Formula	Space group	Case	experiment	Method	Result
Zn2SnPbSb4	I-4	at 3 GPa	-	DFT (r2SCAN)	unit-cell edge length a 6.227 Å; c-axis length 12.56 Å; theoretical density 6.434 g/cm3; mean nearest-neighbour (NN) spacing 2.648 Å; shortest bond length from Pb to its first coordination sphere 2.865 Å; maximum distance from Pb to its first-shell neighbors 2.865 Å
As2 Ga3 In1 Sb2	Amm2	at 4 GPa	-	DFT (r2SCAN)	unit-cell edge length a 4.173 Å; lattice constant b 8.318 Å; c-axis length 11.81 Å; theoretical density 5.811 g/cm3; mean nearest-neighbour (NN) spacing 2.503 Å; shortest bond length from Ga to its first coordination sphere 2.439 Å
As1 Ge1 La2 Pd2	P$\bar{6}$m2	at 1 GPa	-	DFT (r2SCAN)	unit-cell edge length a 4.359 Å; c-axis length 8.240 Å; theoretical density 7.817 g/cm3; mean nearest-neighbour (NN) spacing 2.758 Å; shortest bond length from La to its first coordination sphere 3.241 Å; maximum distance from La to its first-shell neighbors 3.263 Å
C1 Cs1 F1 O3 Pb1	P$\bar{6}$m2	-	a = 5.389, c = 5.107 Å	DFT (r2SCAN)	unit-cell edge length a 5.415 Å; c-axis length 4.983 Å; theoretical density 5.500 g/cm3; mean nearest-neighbour (NN) spacing 1.891 Å
thorium nitride bromide	P4/nmm	-1% (001) biaxial strain	unstrained ThNBr (PbFCl type, P4/nmm): a = 4.11, c = 7.468 Å	DFT (r2SCAN)	unit-cell edge length a 4.031 Å; c-axis length 8.405 Å; theoretical density 7.927 g/cm3; mean nearest-neighbour (NN) spacing 2.666 Å; shortest bond length from N to its first coordination sphere 2.332 Å; maximum distance from N to its first-shell neighbors 2.332 Å
SnGeO4	Pmmm	-	-	hybrid DFT (HSE06)	unit-cell edge length a 3.032 Å; lattice constant b 6.487 Å; c-axis length 6.532 Å; theoretical density 6.601 g/cm3; mean nearest-neighbour (NN) spacing 1.942 Å; shortest bond length from Sn to its first coordination sphere 1.984 Å
tellurium	P3$_{1}$21	+0.5% [0001] uniaxial strain	unstrained Te (P3121): a = 4.45, c = 5.91 Å (298 K); unstrained Te (trigonal, P3121): density = 6.2316 g/cm³ (300 K, X-ray density)	hybrid DFT (HSE06)	unit-cell edge length a 4.651 Å; c-axis length 5.834 Å; theoretical density 5.816 g/cm3; mean nearest-neighbour (NN) spacing 2.797 Å; shortest bond length from Te to its first coordination sphere 2.797 Å; maximum distance from Te to its first-shell neighbors 2.797 Å
LaAuSn	F-43m	-	-	DFT (r2SCAN)	unit-cell edge length a 6.965 Å; theoretical density 8.938 g/cm3; mean nearest-neighbour (NN) spacing 3.016 Å
Cu1 In1 Ni1 Pd1	P$\bar{1}$	-	-	DFT (r2SCAN)	unit-cell edge length a 3.690 Å; lattice constant b 3.996 Å; c-axis length 3.827 Å; theoretical density 10.11 g/cm3; mean nearest-neighbour (NN) spacing 2.655 Å; average distance from Cu to its 12 nearest neighbors 2.715 Å
Ge2 Si3	Imm2	-	-	DFT (r2SCAN)	unit-cell edge length a 3.907 Å; lattice constant b 3.909 Å; c-axis length 27.62 Å; theoretical density 3.614 g/cm3; mean nearest-neighbour (NN) spacing 2.385 Å
Ag2 As1 P1 Sr2	P$\bar{6}$m2	at 2 GPa	-	hybrid DFT (HSE06)	unit-cell edge length a 4.451 Å; c-axis length 8.186 Å; theoretical density 5.875 g/cm3; mean nearest-neighbour (NN) spacing 2.802 Å; shortest bond length from Sr to its first coordination sphere 3.267 Å; maximum distance from Sr to its first-shell neighbors 3.303 Å
Pb4 S1 Se2 Te1	P2/m	+0.8% (001) biaxial strain	-	DFT (r2SCAN)	unit-cell edge length a 7.682 Å; lattice constant b 4.437 Å; c-axis length 7.574 Å; theoretical density 7.837 g/cm3; mean nearest-neighbour (NN) spacing 3.085 Å; shortest bond length from S to its first coordination sphere 3.066 Å